HfZrCu2Si4 in #99, +2% (001) biaxial strain; PBEsol; density of states within about 0.2 eV of the Fermi energy: 0.406 states/eV per atom
Ni2GaBi in #26, uniaxial [001] strain of +2.4%; LDA; density of states within about 0.2 eV of the Fermi energy: 0.358 states/eV per atom; strain energy per atom: 1.097 meV/atom; uniaxial stress (+ tensile, − compressive): 0.966 GPa
Au4SnBi in #146, under 8 GPa; LAK; density of states within about 0.2 eV of the Fermi energy: 0.292 states/eV per atom
Mo2ReS6 in Cm, -1.5% biaxial strain in the (001) plane; PBE+D3(BJ); density of states within about 0.2 eV of the Fermi energy: 0.418 states/eV per atom; strain energy per atom: 3.443 meV/atom; ⟨σ_∥⟩ (tension positive): -2.480 GPa
VMnAg5 in #8; PBEsol (remark: not the ground state); density of states within about 0.2 eV of the Fermi energy: 0.785 states/eV per atom; electron spin polarization in an energy window around E_F: 48.65 %; maximum site-projected spin moment: 3.927 Bohr magnetons
ScSbSeTe2 in R3m; PBE+D3(BJ) (remark: doubtful); density of states within about 0.2 eV of the Fermi energy: 0.019 states/eV per atom
VS2 in P-3m1; r2SCAN; density of states within about 0.2 eV of the Fermi energy: 0.675 states/eV per atom; avg. Fermi velocity v_F: 3.426 10⁵ m/s
tetragonal BaFe2As2 in I4/mmm, +1% biaxial strain in the (001) plane; MS2; density of states within about 0.2 eV of the Fermi energy: 0.613 states/eV per atom; strain energy per atom: 1.132 meV/atom; ⟨σ_∥⟩ (tension positive): 1.054 GPa
BiVTe4 in #187; PBE; density of states within about 0.2 eV of the Fermi energy: 0.537 states/eV per atom; electron spin polarization in an energy window around E_F: -19.98 %; maximum site-projected spin moment: 1.230 Bohr magnetons
TaMoN2 in #164; r2SCAN; density of states within about 0.2 eV of the Fermi energy: 0.397 states/eV per atom
MoReS4, sheet, -0.8% biaxial strain in its plane; PBE (remark: doubtful: the average over energy may be far from the value at the Fermi level itself, and can even change the other way); density of states within about 0.2 eV of the Fermi energy: 0.517 states/eV per atom
rock-salt TmAs; PBEsol (remark: doubtful: the cells may be in different spin or electronic states, so their differences needn't come from the stated change); density of states within about 0.2 eV of the Fermi energy: 4.553 states/eV per atom; avg. Fermi velocity v_F: 0.826 10⁵ m/s; electron spin polarization in an energy window around E_F: -88.90 %; maximum site-projected spin moment: 1.505 Bohr magnetons
NbMoSe4 in Cm, +1.5% uniaxial strain along [100]; LDA; density of states within about 0.2 eV of the Fermi energy: 0.605 states/eV per atom
HfRuNiSi2 in I-4m2; PBEsol; density of states within about 0.2 eV of the Fermi energy: 0.456 states/eV per atom; free-carrier plasma energy averaged over all directions: 4.660 eV; intraband plasma frequency ω_p (E ∥ ab): 3.983 eV; free-carrier plasma energy in the c direction: 5.781 eV; direction-averaged resistivity scaling figure of merit (ρ_0λ): 12.41 10⁻¹⁶ Ω m²; ρλ figure of merit for basal-plane transport: 15.86 10⁻¹⁶ Ω m²
Sn2PbSi in #25, +1.5% (001) biaxial strain; PBEsol+D3(BJ) (remark: doubtful); density of states within about 0.2 eV of the Fermi energy: 0.140 states/eV per atom
CuCoSe2 in P3m1; LDA (remark: not the ground state); density of states within about 0.2 eV of the Fermi energy: 0.969 states/eV per atom; avg. Fermi velocity v_F: 3.187 10⁵ m/s; electron spin polarization in an energy window around E_F: 15.44 %; maximum site-projected spin moment: 0.825 Bohr magnetons
Ga3SbS4 in #139, -1.5% (001) biaxial strain; r2SCAN (remark: doubtful); density of states within about 0.2 eV of the Fermi energy: 0.407 states/eV per atom
IrCu in #187; PBEsol; density of states within about 0.2 eV of the Fermi energy: 1.187 states/eV per atom; avg. Fermi velocity v_F: 3.033 10⁵ m/s; G_Hill: 95.71 GPa; Young's modulus E in the Hill approximation: 256.5 GPa; elastic stiffness constant C11: 472.4 GPa; elastic stiffness constant C12: 228.4 GPa
Sr2RuSnO6 in P4/mmm, at 5 GPa; PBEsol; density of states within about 0.2 eV of the Fermi energy: 0.397 states/eV per atom; maximum site-projected spin moment: 0.001 Bohr magnetons
Cd4SnS3Te2 in #107, under 0.5 GPa; r2SCAN; density of states within about 0.2 eV of the Fermi energy: 0.140 states/eV per atom
Sr2Mn2O5 in #123, antiferromagnetic order between adjacent (100) planes; PBE; density of states within about 0.2 eV of the Fermi energy: 0.162 states/eV per atom; maximum site-projected spin moment: 2.909 Bohr magnetons; energy referenced to the solution from a ferromagnetic initial guess: -23.95 meV per Mn atom; vs measured: Sr2Mn2O5 (Pbam): ordered moment = 3.44 μB (for Mn, at 20 K, by neutron diffraction, on a powder)
Sr2TiMnSe6 in #225; LDA; density of states within about 0.2 eV of the Fermi energy: 0.484 states/eV per atom; electron spin polarization in an energy window around E_F: 15.15 %; maximum site-projected spin moment: 2.681 Bohr magnetons
HfMo2C2Si in #156, lattice parameters set to HfTa2C2Si values; r2SCAN; density of states within about 0.2 eV of the Fermi energy: 0.782 states/eV per atom
Eu6ZnIn in #187; PBEsol (remark: doubtful); density of states within about 0.2 eV of the Fermi energy: 1.637 states/eV per atom; electron spin polarization in an energy window around E_F: 19.64 %